When Pb4Mg2TmNa (I4/mmm) is calculated with r²SCAN, the enthalpy of formation is -0.3 eV/atom.
We ran HSE06+D3 on BiRb (P2_12_12_1) and found that its mean atomic volume is 41 Å^3/atom.
When MnBO3 (C2/c) is calculated with HSE06, the mean atomic volume is 9 Å^3/atom.
When HoOCl (P4/nmm) is calculated with PBE, the mean atomic volume is 17 Å^3/atom. As measured, HoOCl (P4/nmm) has a volume of 16.68 Å³/atom (diffraction).
We ran r2SCAN+rVV10 on tetragonal spinel Cu2GeO4 and found that its enthalpy of formation is -1.2 eV/atom.
When Ga6Ca4O13 (I-43m) is calculated with r²SCAN, the calculated density is 3.60 g/cm^3, the ΔE vs. competing phases is 60 meV per atom and the cohesive energy is 5.18 eV/atom.
We ran HSE06 on ThBa3Se7 (Imm2) and found that its theoretical energy band gap is 1.8 eV.
When MnHfP (Pnma) is calculated with r²SCAN, the elastic shear modulus is 119 GPa and the tensile modulus is 292 GPa.
When V2AlS4 (I4_1md) is calculated with r²SCAN, the calculated density is 3.37 g/cm^3 and the cohesive energy is 4.82 eV/atom.
When SnBi2K2Se6 (P-31m) is calculated with r2SCAN+rVV10, the calculated density is 5.35 g/cm^3, the ΔE vs. competing phases is 37 meV per atom and the cohesive energy is 3.18 eV/atom.
When FeRaF5 (P2_1) is calculated with r2SCAN+U, the magnetic moment is 0.0 μB/atom.
We ran r²SCAN on Zr3NiSi3 (C2/m) and found that its enthalpy of formation is -1.0 eV/atom.
We ran HSE06 on TlKTe2 (I4/mcm) and found that its magnetic moment is 0.0 μB/atom.
When SnIn2Te4 (I-4) is calculated with r2SCAN+rVV10, the calculated density is 5.77 g/cm^3 and the cohesive energy is 2.97 eV/atom.
We ran r2SCAN+rVV10 on SnMgLi2S4 (Pmn2_1) and found that its enthalpy of formation is -1.2 eV/atom.
When V3KO5 (P-1) is calculated with r2SCAN+U, the calculated density is 4.27 g/cm^3.
When Nb3TaHf4O18 (P1) (no spin) is calculated with r2SCAN+rVV10, the enthalpy of formation is -3.4 eV/atom.
When Mg5Te3O12 (R3) is calculated with HSE06, the theoretical smallest direct gap is 4.90 eV.
When Sn7Ir4Sb6 (R-3) is calculated with PBE, the magnetic moment is 0.0 μB/atom.
We ran r2SCAN+U on Mn11O16 (P2) and found that its mean atomic volume is 11 Å^3/atom.
When Cu6S5 (P-3m1) is calculated with r²SCAN, the maximum on-site magnetic moment is 0.26 μB, the magnetic polarization J is 0.08 T, the magnitude of the spin polarisation P at the Fermi energy is 42 % and the energetic preference for ferromagnetism over the lowest-lying alternative ordering is 6 meV per magnetic atom.
We ran r2SCAN+rVV10 on NaTlS (P4/nmm) and found that its magnetic moment is 0.0 μB/atom.
We ran r²SCAN on alpha-PbF2 and found that its enthalpy of formation is -2.6 eV/atom. Experimentally, PbF2 (Pnma) has a formation enthalpy of -664 kJ/mol (orthorhombic).
When rhombohedral FeF3 is calculated with PBE, the mean atomic volume is 14 Å^3/atom. Measurements on it find a volume of 12.98 Å³/atom (diffraction).